Simulation summary

Crystal & Symmetry & System & Theory & Remark & Result & lab value \\
\hline
cubic MgCoCr4O8 & F-43m & - & PBE+U & - & volume 11 Å³ per atom & - \\
PtPd2Ni5Si8 & Pm & -1.5% biaxial strain in the (100) plane & PBEsol & - & lattice constant a 5.383 Å; lattice constant b 3.339 Å; lattice constant c 11.32 Å; density 7.557 g/cm³; mean distance to the nearest neighbour 2.303 Å; shortest distance from Pt to its first shell of neighbours 2.382 Å & - \\
cubic CsPbBr3 & Pm-3m & +4.5% shear strain between [110] and [001] & PBEsol & - & hole mass (harmonic mean over directions) 0.137 m_e; energy relative to the unstrained cell 1.007 meV/atom; shear stress 0.179 GPa & unstrained CsPbBr3 (Pnma): hole mass 0.24 m_e (single crystal, angle-resolved photoelectron spectroscopy) \\
GeC & P3m1 & -1.5% biaxial strain in the (0001) plane & PBEsol & - & volume 12 Å³ per atom & - \\
rock-salt NaCl & Fm-3m & +3% uniaxial strain along [111] & HSE06@PBE & - & calculated smallest direct gap 6.379 eV & unstrained NaCl (Fm-3m): band gap 9.0 eV \\
In6SbAs2P3 & P31m & +2% biaxial strain in the (0001) plane & r²SCAN & - & volume 29 Å³ per atom & - \\
trigonal In3AlP4 & P3m1 & - & PBEsol & - & shear modulus (Hill average) 34.16 GPa; Young's modulus (Hill average) 88.32 GPa; elastic constant C11 119.8 GPa; elastic constant C12 51.40 GPa; elastic constant C13 38.89 GPa & - \\
orthorhombic FeNi2Pt & Pmmm & - & PET-OMat-S (machine-learned potential) & without LO-TO splitting & highest zone-center phonon frequency 244 cm⁻¹ & - \\
trigonal YGaAl2N4 & P3m1 & - & PET-OMat-S (machine-learned potential) & - & lowest optical phonon at the zone centre (negative if imaginary) 83.83 cm⁻¹ & - \\
orthorhombic TiOHCl & Pmm2 & +0.8% biaxial strain in the (001) plane & PBEsol & - & net magnetic moment 0.3 μB per atom & - \\
trigonal GaAlSb2 & P3m1 & - & r²SCAN & - & hole mass (harmonic mean over directions) 0.142 m_e & - \\
trigonal VTaNbC3 & P-3m1 & P-3m1 order with 0% unlike pairs & rSCAN & - & density of states within about 0.4 eV of the Fermi level 0.422 states/eV per atom & - \\
tetragonal Fe2Co3Ni3 & P-4m2 & +1% biaxial strain in the (001) plane & LDA & - & volume 10 Å³ per atom & - \\
tetragonal Zr2PtCu & P4/mmm & - & LDA (VWN) & doubtful & mean Fermi velocity 3.106 10⁵ m/s & - \\
Cd5STe4 & I4/mmm & - & PET-OMat-S (machine-learned potential) & - & formation energy -0.3 eV per atom & - \\
hexagonal TaN & P63/mmc & on the lattice of MoN & r²SCAN & doubtful & mean Fermi velocity 5.125 10⁵ m/s & - \\
SnBi2Te4 & I-4m2 & at 2 GPa & GFN1-xTB (tight binding) & - & volume 30 Å³ per atom & - \\
hexagonal WMo7N8 & P-6m2 & -1% uniaxial strain along [1-100] & PBEsol & - & energy relative to the unstrained cell 1.781 meV/atom; uniaxial stress, positive in tension -5.731 GPa & - \\
orthorhombic Nb4CN3 & Cmmm & +1.12% shear strain between [001] and [010] & r²SCAN+rVV10 & - & calculated band gap 0.0 eV & - \\
cubic CsMo2N6 & Fd-3m & at 7.5 GPa & PBE & - & density of states within about 0.4 eV of the Fermi level 0.941 states/eV per atom & - \\
hexagonal LiCaP & P-62m & -1% biaxial strain in the (0001) plane & PBEsol & doubtful & static dielectric constant 16 & - \\
rhombohedral Co3NiSi4 & R3 & -1.5% uniaxial strain along [1-100] & PBE & - & lattice constant c 7.759 Å; density 6.615 g/cm³; mean distance to the nearest neighbour 2.316 Å; shortest distance from Si to its first shell of neighbours 2.293 Å; longest distance from Si to its first shell of neighbours 2.787 Å; mean transverse strain 0.429 % & - \\
HfTiS2Se2 & - & ultrathin sheet, +2% biaxial strain in its plane & PW91 & - & calculated band gap 0.0 eV & - \\
MgZnSSe & P3m1 & - & PBEsol+U & - & calculated smallest direct gap 2.079 eV & - \\